First-principles data

TiCoNiCu (Pmmm) | HSE | ΘD (elastic): 491.1 K
SnTe (P6₃/mmc), NiAs-type before relaxation | GGA-PBEsol | V/N: 31.5 Å³ per atom; vs expt.: SnTe (Fm-3m): volume 31.11 Å³/atom (diffraction)